Computed values

crystal	symmetry	case	experiment	theory	remark	result
orthorhombic Bi₄S₃O₄	Amm2, orthorhombic	-	-	SCAN+rVV10	-	computed energy band gap 1.41 eV
Cu3Au-type Ni₃Mn	-	-2% [001] uniaxial strain	unstrained Ni3Mn (Pm-3m): ordered moment = 3.2 μB (for Mn, ordered alloy)	DFT-LDA	-	density of states N(E) averaged over approximately EF ± 0.2 eV 1.324 states/eV per atom; mean Fermi speed 2.124 10⁵ m/s; spin polarization near the Fermi level 17.52 %; maximum spin magnetic moment on a single atom 3.035 μB
monoclinic SnIrS	P2₁/c, monoclinic	-	-	r2SCAN meta-GGA	without LO-TO splitting	highest optical phonon frequency at Γ 415 cm⁻¹
tetragonal TiVCN	P4/nmm, tetragonal	-	-	HSE06 hybrid DFT	-	density of states N(E) averaged over approximately EF ± 0.2 eV 0.406 states/eV per atom
LaYGeMoO8	I-4	-	-	HSE06 hybrid DFT	-	maximum zone-centre phonon frequency ω_max of the modelled cell 923.7 cm⁻¹
rhombohedral InScN₂	R3̄m, rhombohedral	at 3 gigapascals	-	PET-OMAD-S (machine-learned potential)	-	V/N 11.7 Å³ per atom
hexagonal Al₂AuAgO₄	P6̄m2, hexagonal	+3% [0001] uniaxial strain	-	HSE06 hybrid DFT	-	computed lowest direct band-gap energy E_dir 2.970 eV
cubic Ru₂TiGe	Fm3̄m, cubic	-	-	r2SCAN meta-GGA	without LO-TO splitting	highest optical phonon frequency at Γ 254 cm⁻¹
tetragonal AlZrSe	P4/nmm, tetragonal	-	-	r2SCAN+rVV10	-	density of states N(E) averaged over approximately EF ± 0.2 eV 0.451 states/eV per atom
monoclinic InCd₂LiTe₃Se	Cm, monoclinic	-	-	PET-MAD-S 1.6+D3(BJ) (machine-learned potential)	-	E_form -0.72 eV per atom
MnRhTe	F-43m	-	-	RPA@PBEsol	doubtful: it includes the strain energy of another functional's geometry	E_form -0.36 eV per atom
monoclinic C₂H₃AgClN	P2₁/m, monoclinic	at 6 gigapascals	-	r2SCAN+D3(BJ)	-	V/N 10.7 Å³ per atom
rhombohedral GaYF₆	R3̄, rhombohedral	-	-	DFT (PBEsol)	-	static relative permittivity 6.3
rhombohedral Sn₄CuPd₂	R3̄m, rhombohedral	-	-	MACE-MPA-0 (machine-learned potential)	-	Voigt–Reuss–Hill shear modulus 17.24 GPa; E_VRH 47.87 GPa; C11 88.78 GPa; C12 64.83 GPa; C13 58.16 GPa; C33 104.1 GPa
trigonal ZnMg₃Si₂O₈	P3̄m1, trigonal	-	-	HSE06 hybrid DFT	-	computed energy band gap 6.04 eV
Cd3Zn3S2Se4	P3m1	-	-	DFT (PBEsol)	doubtful	mean clamped-ion dielectric constant 7.190; direction-averaged lattice contribution to the thermal conductivity at 300 K 4.844 W m⁻¹ K⁻¹; κ_lat ⊥ c at 300 K 5.313 W m⁻¹ K⁻¹; c-axis lattice thermal conductivity at 300 K 3.905 W m⁻¹ K⁻¹; average κL at 300 K (isotopically pure) 4.955 W m⁻¹ K⁻¹; long-wavelength refractive index n∞ averaged over polarisation directions 2.682
Zr2Mo3Cr	R-3m	-	-	WC	-	density of states N(E) averaged over approximately EF ± 0.4 eV 0.707 states/eV per atom
tetragonal CuRu₂NbHf₂	P4mm, tetragonal	-	-	HSE06 hybrid DFT	-	E_form -0.55 eV per atom
Al5B2P2As5	R3m	-	-	HSE06 hybrid DFT	-	V/N 19.6 Å³ per atom
orthorhombic Pt₂Ir₂Sr₄C₃N	Fmmm, orthorhombic	-	-	DFT (PBEsol)	-	density of states N(E) averaged over approximately EF ± 0.4 eV 0.365 states/eV per atom
4H-SiC	P63mc	+0.8% uniaxial strain along [11-20]	unstrained SiC (R3m): volume = 10.33 Å³/atom (diffraction)	PET-OMAD-S+D3(BJ) (machine-learned potential)	-	V/N 10.2 Å³ per atom
hexagonal Al₅AgY₃	P6̄2m, hexagonal	-	-	PET-MAD-S 1.6 (machine-learned potential)	-	Voigt–Reuss–Hill shear modulus 46.85 GPa; E_VRH 115.4 GPa; C11 123.7 GPa; C12 44.14 GPa; C13 47.67 GPa; C33 118.8 GPa
tetragonal HgCdS₂	I4̄2d, tetragonal	-	-	HSE06 hybrid DFT	-	V/N 25.8 Å³ per atom
triclinic ScO₂	P1̄, triclinic	+1% [001] uniaxial strain	-	DFT (PBEsol)	-	lowest optical-branch frequency at the BZ center (negative for an imaginary mode) 83.47 cm⁻¹
β-GaSe	-	under biaxial strain of +2% in the (101̄0) plane, other dimensions fixed	-	rVV10	-	lowest optical-branch frequency at the BZ center (negative for an imaginary mode) 13.15 cm⁻¹
Sr2Ni2InSn5	Amm2	-	-	DFT (PBEsol)	-	V/N 23.9 Å³ per atom
tetragonal ZnPt₂Y	I4/mmm, tetragonal	-	-	r2SCAN meta-GGA	-	density of states N(E) averaged over approximately EF ± 0.2 eV 0.316 states/eV per atom; mean Fermi speed 7.348 10⁵ m/s; orientationally averaged unscreened plasma frequency 5.423 eV; Drude ħω_p (ab-plane component) 4.062 eV; Drude plasma frequency for light polarized along c 7.433 eV; mean ρ0 × λ over crystal directions 13.92 10⁻¹⁶ Ω m²
monoclinic RbIF₂	C2/m, monoclinic	-	-	r2SCAN meta-GGA	-	mean clamped-ion dielectric constant 2.318; long-wavelength refractive index n∞ averaged over polarisation directions 1.523
monoclinic V₂WS₂Se₄	Cm, monoclinic	in the WMo₂S₂Se₄ lattice	-	MS0	-	net spin moment 0.21 μB/atom
B2 CuPd	-	(111) plane strained biaxially by -0.5%	unstrained CuPd (Pm-3m): volume = 13.34 Å³/atom (diffraction)	SCAN	-	V/N 13.0 Å³ per atom
orthorhombic AgNa₂Cl₃	Immm, orthorhombic	-	-	r2SCAN meta-GGA	-	V/N 21.8 Å³ per atom
orthorhombic In₂La	Imma, orthorhombic	-	-	r2SCAN meta-GGA	-	V/N 28.5 Å³ per atom